| Formula | Symmetry | System | Method | Remark | Result | experimental value |
|---|---|---|---|---|---|---|
| BiSb | R3m | - | TPSS | - | heat of formation -0.01 eV atom⁻¹ | - |
| Zr2CS MAX phase | - | (11-20) biaxial strain, ε = +2.4% | r2SCAN meta-GGA | - | electronic DOS in a window of about ±0.2 eV centered on the Fermi energy 0.201 states/eV per atom; strain energy 19.62 meV atom⁻¹; half-trace of the in-plane stress tensor (compression negative) 8.187 GPa | - |
| SnSiO4 | P2 | +1.6% biaxial (100) strain at constant perpendicular cell length | HSE06 hybrid DFT | - | calculated minimum vertical band gap 3.968 eV | - |
| Fe | Fm-3m | - | DFT (PBEsol) | doubtful | elastic stiffness coefficient c44 267.0 GPa; Poisson's ratio from the Hill-averaged bulk and shear moduli 0.253; polycrystalline longitudinal sound velocity 7.807 km s⁻¹; polycrystalline shear wave velocity 4.492 km s⁻¹; Debye temperature from elastic constants 693.0 K | Fe (Im-3m): Poisson's ratio = 0.3 (298 K), longitudinal speed of sound = 5.9 km/s (isotropic material), transverse speed of sound = 3224 m/s (293 K, soft iron), Debye temperature = 477 K (0 K, from elastic constants) |
| B1 ScSb | - | - | DFT-LDA | - | elastic stiffness coefficient c44 24.86 GPa; Poisson's ratio from the Hill-averaged bulk and shear moduli 0.276; polycrystalline longitudinal sound velocity 4.746 km s⁻¹; polycrystalline shear wave velocity 2.642 km s⁻¹; Debye temperature from elastic constants 304.7 K | - |
| Sn7Si5 | Cm | - | AM05 | - | volume per atom 28.5 Å3/atom | - |
| Sc2InN3 | C2/m | - | HSE06 hybrid DFT | - | calculated energy gap 2.65 eV | - |
| Al3Ga3N2P4 | Cm | (010) biaxial strain, ε = -0.8% | SevenNet-0+D3(BJ) (machine-learned potential) | - | strain energy 0.938 meV atom⁻¹; half-trace of the in-plane stress tensor (compression negative) -1.078 GPa | - |
| Hg5CdTe6 | C2 | (001) biaxial strain, ε = +3% | DFT (PBE) | - | maximum distance from Cd to its first-shell neighbors 3.011 Å; strain along the (001) plane normal -1.230 % | - |
| Al4As3Sb | R3m | - | DFT (PBE) | - | lowest zone-center optical phonon frequency (negative if imaginary) 48.17 cm^-1 | - |
| SnZnLa2O6 | R-3 | - | DFT-LDA | doubtful | directionally averaged hole effective mass (harmonic mean) 1.330 mₑ | - |
| Sc2GeSiO7 | Cm | +2.4% biaxial (010) strain at constant perpendicular cell length | rigid-ion Morse (force field) | - | strain energy 14.77 meV atom⁻¹; half-trace of the in-plane stress tensor (compression negative) 7.644 GPa | - |
| 2H-AlN | - | - | PET-OMat-S (machine-learned potential) | - | volume per atom 10.6 Å3/atom | volume = 10.43 Å³/atom (diffraction) |
| Zr2AlC MAX phase | P63/mmc | - | rev-vdW-DF2 | - | heat of formation -0.75 eV atom⁻¹ | - |
| CrVO4-type PVO4 | Cmcm | magnetic ordering: ferromagnetic | r2SCAN meta-GGA | - | max. atomic spin moment ms 1.888 μ_B | PVO4 (Cmcm): ordered moment = 0.8 μB (for V, at 2 K, by neutron diffraction, on a powder) |
| Co7Rh | C2/m | - | DFT (PBEsol) | - | electronic DOS in a window of about ±0.2 eV centered on the Fermi energy 1.235 states/eV per atom; DOS spin polarization near EF -59.31 %; max. atomic spin moment ms 1.731 μ_B | - |